DFT results

Calculations on Cd2SSe (P3m1) (-1.5% uniaxial strain along [0001]) with PET-OMAD-S (machine-learned potential) yield a V/N of 26.3 Å3/atom.

Calculations on trigonal HfV$_5$CN$_5$ (P3m1) (-2.4% (0001) biaxial strain) with DFT (r2SCAN) yield a V/N of 9.0 Å3/atom.

Calculations on orthorhombic AuCuSn$_8$ (C222) (ε_[010] = -1%, uniaxial) with PBE+D3(BJ) yield a V/N of 24.9 Å3/atom.

Calculations on trigonal Ca$_3$SiS (P3m1) with rev-vdW-DF2 yield a V/N of 27.4 Å3/atom.

With DFT (PBE), we obtain for tetragonal LaCu$_2$Si$_2$ (I4/mmm) a V/N of 17.2 Å3/atom.

Calculations on 4H-SiC (P63mc) with RPBE yield a V/N of 10.7 Å3/atom. Experimentally, SiC (27-layer polytype, R3m) has a volume of 10.34 Å³/atom (diffraction).

Calculations on orthorhombic VCoSi (Pnma) (+3% (001) biaxial strain) with DFT (PBEsol) yield a V/N of 12.1 Å3/atom. In the lab, unstrained VCoSi (Pnma) shows a volume of 12.23 Å³/atom (293 K, diffraction).

With DFT (PBEsol), we obtain for tetragonal Pb$_3$ZrSn$_2$O$_9$ (P4/mmm) a V/N of 13.8 Å3/atom.

Calculations on monoclinic TaTe$_2$ (C2/m) with PBE+D3(BJ) yield a V/N of 25.2 Å3/atom. In the lab, it shows a volume of 26.32 Å³/atom (diffraction).

Calculations on tetragonal Ba$_2$HfZrO$_6$ (P4/mmm) (-0.8% (110) biaxial strain) with DFT (PBEsol) yield a V/N of 14.3 Å3/atom.

With DFT (PBEsol), we obtain for orthorhombic W$_2$Co$_2$CuAl$_3$ (Pmmm) a V/N of 13.1 Å3/atom.

With PBE+D3(BJ), we obtain for hexagonal InGaSe$_2$ (P6$_3$mc) a V/N of 26.8 Å3/atom.

With DFT (PBEsol), we obtain for trigonal Pb$_2$MgS$_2$Se (P$\bar{3}$m1) a V/N of 23.8 Å3/atom.

Calculations on rhombohedral Al$_2$CS (R$\bar{3}$m) with PET-MAD-S 1.6 (machine-learned potential) yield a V/N of 11.9 Å3/atom.

With MACE-MPA-0 (machine-learned potential), we obtain for Ca6SiGeO2 (Imm2) a V/N of 21.6 Å3/atom.

With PBE+D3(BJ), we obtain for orthorhombic CuO$_2$ (Cmcm) (under 5 GPa pressure) a V/N of 9.1 Å3/atom. Experiment gives CuO2 (Fmmm) at ambient pressure a volume of 18.93 Å³/atom (diffraction).

With revPBE, we obtain for inverse perovskite Ti$_3$InC a V/N of 15.6 Å3/atom.

With DFT (PBEsol), we obtain for coesite (SiO2) (C2/c) (+1.5% biaxial strain in the (001) plane) a V/N of 11.9 Å3/atom. In experiments on unstrained SiO2 (C2/c), the volume is 12.71 Å³/atom (diffraction).

With DFT (PBEsol), we obtain for cubic InBSF$_4$ (F$\bar{4}$3m) a V/N of 12.6 Å3/atom.

Calculations on cubic Nb$_3$Au (Pm$\bar{3}$n) with MACE-MPA-0 (machine-learned potential) yield a V/N of 17.8 Å3/atom. When it is measured, the volume is 17.56 Å³/atom (diffraction).

With SevenNet-l3i5 (machine-learned potential), we obtain for rhombohedral IrCo$_3$GeSi$_3$ (R3) (under 1.5 GPa pressure) a V/N of 11.9 Å3/atom.

Calculations on cubic KAlZr$_2$O$_6$ (Fm$\bar{3}$m) with MACE-MPA-0 (machine-learned potential) yield a V/N of 14.7 Å3/atom.

Calculations on rhombohedral LaWP$_3$ (R$\bar{3}$c) with DFT (PBEsol) yield a V/N of 20.0 Å3/atom.

With PET-OMat-S (machine-learned potential), we obtain for Ge3S2Se (I4/mmm) a V/N of 21.0 Å3/atom.

Calculations on AuCuSb (Pmm2) (-1.5% biaxial strain in the (001) plane) with DFT (PBEsol) yield a V/N of 18.2 Å3/atom.

With DFT (r2SCAN), we obtain for rhombohedral Cd$_7$S$_4$Se$_3$ (R3m) a V/N of 26.9 Å3/atom.

With DFT (PBE), we obtain for orthorhombic MgZn$_2$O$_3$ (Cmc2$_1$) (Cmc21-ordered, unlike-pair fraction 33%) a V/N of 12.3 Å3/atom.

Calculations on tetragonal MnZnZrO$_4$ (P4$_3$22) with PBE+U yield a V/N of 12.7 Å3/atom.

Calculations on cubic RuAgO$_3$ (Fd$\bar{3}$m) (ε_[111] = +1.5%, uniaxial) with PET-OMAD-S (machine-learned potential) yield a V/N of 12.5 Å3/atom.

Calculations on cubic perovskite KNbO$_3$ with CHGNet 0.3.0 (machine-learned potential) yield a V/N of 13.4 Å3/atom. As measured, KNbO3 (P4mm) has a volume of 12.98 Å³/atom (diffraction).

With DFT (PBE), we obtain for monoclinic MnNiV$_2$O$_7$ (C2) (remark: not the ground state) a V/N of 12.2 Å3/atom.

Calculations on KFeSe2 (C2/c) (+1.5% biaxial strain in the (001) plane) with DFT (PBEsol) yield a V/N of 26.3 Å3/atom.